With GGA-PBEsol, we obtain for PtPdSn8 (C222) (-1% uniaxial strain along [100]) a lattice parameter a of 6.354 Å, a cell length b of 11.44 Å, a c of 6.410 Å, a mass density of 8.919 g/cm3, an average distance from each atom to its closest neighbor of 2.780 Å and a shortest bond length from Sn to its first coordination sphere of 2.778 Å.
Calculations on L12 YIn3 with GGA-PBEsol yield a lattice parameter a of 4.566 Å, a mass density of 7.558 g/cm3 and an average distance from each atom to its closest neighbor of 3.229 Å. Measurements on it find a = 4.6 Å (diffraction).
Calculations on HfTiV2N4 (P2/m) (+1% biaxial strain in the (001) plane) with GGA-PBEsol yield a lattice parameter a of 5.179 Å, a cell length b of 3.035 Å, a c of 5.166 Å, a mass density of 8.367 g/cm3, an average distance from each atom to its closest neighbor of 2.097 Å and a shortest bond length from V to its first coordination sphere of 2.071 Å.
With GGA-PBE, we obtain for MnHgSe2 (Cm) (+2% uniaxial strain along [001]) a lattice parameter a of 7.369 Å, a cell length b of 4.267 Å, a c of 7.529 Å, a mass density of 6.190 g/cm3, an average distance from each atom to its closest neighbor of 2.572 Å and a shortest bond length from Mn to its first coordination sphere of 2.530 Å.
Calculations on Sn3Si5C4Ge4 (P3m1) (at 7.5 GPa) with r²SCAN yield a lattice parameter a of 3.565 Å, a c of 24.13 Å, a mass density of 5.221 g/cm3, an average distance from each atom to its closest neighbor of 2.127 Å, a shortest bond length from C to its first coordination sphere of 1.870 Å and a longest C bond length in the first coordination shell of 2.181 Å.
Calculations on Li2CrO2F (C2/m) with PBE+U yield a lattice parameter a of 5.061 Å, a cell length b of 2.953 Å, a c of 14.39 Å and a β angle of the conventional unit cell of 90.30 degrees.
With GGA-PBEsol, we obtain for H2CdSiO4 (Pm) a lattice parameter a of 4.515 Å, a cell length b of 2.888 Å, a c of 5.040 Å, a mass density of 5.222 g/cm3, an average distance from each atom to its closest neighbor of 1.386 Å and a β angle of the conventional unit cell of 92.39 degrees.
With GGA-PBEsol, we obtain for In2Au2O3S3 (C2) (-1% biaxial strain in the (100) plane) a lattice parameter a of 13.17 Å, a cell length b of 3.999 Å, a c of 8.268 Å, a mass density of 7.343 g/cm3, an average distance from each atom to its closest neighbor of 2.082 Å and a shortest bond length from O to its first coordination sphere of 2.062 Å.
Calculations on WMoGeSi3 (P4mm) (+2.4% biaxial strain in the (001) plane) with GGA-PBE yield a lattice parameter a of 3.332 Å, a c of 15.83 Å, a mass density of 8.253 g/cm3, an average distance from each atom to its closest neighbor of 2.605 Å, a shortest bond length from Si to its first coordination sphere of 2.564 Å and a longest Si bond length in the first coordination shell of 2.743 Å.
With DFT-LDA, we obtain for TaVS5 (Pm) (at 10 GPa) a lattice parameter a of 4.487 Å, a cell length b of 3.283 Å, a c of 7.383 Å, a mass density of 5.989 g/cm3, an average distance from each atom to its closest neighbor of 2.240 Å and a shortest bond length from S to its first coordination sphere of 2.142 Å.
Calculations on Sn3Ge2Si (P3m1) with GGA-PBE yield a lattice parameter a of 4.346 Å, a c of 10.78 Å, a mass density of 4.986 g/cm3 and an average distance from each atom to its closest neighbor of 2.600 Å.
Calculations on In3AlP2Sb2 (R3m) with GGA-PBEsol yield a lattice parameter a of 4.303 Å, a c of 42.60 Å, a mass density of 4.935 g/cm3, an average distance from each atom to its closest neighbor of 2.610 Å, a shortest bond length from Sb to its first coordination sphere of 2.668 Å and a longest Sb bond length in the first coordination shell of 2.784 Å.